{"compound": "delafossite AgAlO2", "space_group": "R-3m, no. 166", "method": "hybrid DFT (HSE06)", "a-axis lattice constant [Å]": 2.888, "c lattice constant [Å]": 18.33, "density [g/cm^3]": 6.279, "mean distance to the closest neighbouring atom [Å]": 1.966, "measured": "a = 2.89, c = 18.27 Å (3-layer polytype, powder)"}
{"compound": "NbAs2", "space_group": "C2/m, no. 12", "method": "DFT (r2SCAN)", "a-axis lattice constant [Å]": 9.374, "lattice parameter b [Å]": 3.418, "c lattice constant [Å]": 7.839, "density [g/cm^3]": 7.376, "mean distance to the closest neighbouring atom [Å]": 2.609, "interaxial angle β in the conventional cell [deg]": 119.5, "measured": "a = 9.356, b = 3.383, c = 7.797 Å (powder X-ray diffraction, on the paper's own axes), density = 7.41 g/cm³ (monoclinic)"}
{"compound": "TaAsP", "space_group": "P-1, no. 2", "method": "DFT (r2SCAN)", "a-axis lattice constant [Å]": 3.341, "lattice parameter b [Å]": 4.841, "c lattice constant [Å]": 7.002, "density [g/cm^3]": 9.299, "mean distance to the closest neighbouring atom [Å]": 2.540, "average distance between Ta and its 11 nearest neighbours [Å]": 2.798}
{"compound": "Mn3Mo", "space_group": "Immm, no. 71", "system": "-1.6% biaxial strain in the (001) plane", "method": "DFT-PBEsol", "a-axis lattice constant [Å]": 3.006, "lattice parameter b [Å]": 3.914, "c lattice constant [Å]": 7.986, "density [g/cm^3]": 9.218, "mean distance to the closest neighbouring atom [Å]": 2.468, "shortest bond length from Mo to its first coordination sphere [Å]": 2.467}
{"compound": "wurtzite ZnTe", "space_group": "P6_3mc, no. 186", "method": "DFT (r2SCAN)", "a-axis lattice constant [Å]": 4.313, "c lattice constant [Å]": 7.097, "density [g/cm^3]": 5.606, "mean distance to the closest neighbouring atom [Å]": 2.646, "shortest bond length from Zn to its first coordination sphere [Å]": 2.646, "maximum first-shell Zn–neighbour separation r_max [Å]": 2.652, "measured": "a = 4.27, c = 6.99 Å (diffraction); ZnTe (zincblende, F-43m): density = 5.65 g/cm³ (300 K)"}
{"compound": "Mo3WO12", "space_group": "P1", "system": "+3% biaxial strain in the (001) plane", "method": "DFT (r2SCAN)", "a-axis lattice constant [Å]": 5.297, "lattice parameter b [Å]": 5.434, "c lattice constant [Å]": 7.488, "density [g/cm^3]": 5.114, "mean distance to the closest neighbouring atom [Å]": 1.761, "shortest bond length from W to its first coordination sphere [Å]": 1.773}
{"compound": "AlPbO3", "space_group": "P-31m, no. 162", "system": "+1% uniaxial strain along [11-20]", "method": "hybrid DFT (HSE06)", "a-axis lattice constant [Å]": 5.043, "c lattice constant [Å]": 6.664, "density [g/cm^3]": 6.344, "mean distance to the closest neighbouring atom [Å]": 1.931, "shortest bond length from Pb to its first coordination sphere [Å]": 2.067, "maximum first-shell Pb–neighbour separation r_max [Å]": 2.069}
{"compound": "Zr2GaC", "space_group": "R-3m, no. 166", "method": "DFT (r2SCAN)", "a-axis lattice constant [Å]": 3.331, "c lattice constant [Å]": 21.05, "density [g/cm^3]": 6.505, "mean distance to the closest neighbouring atom [Å]": 2.467}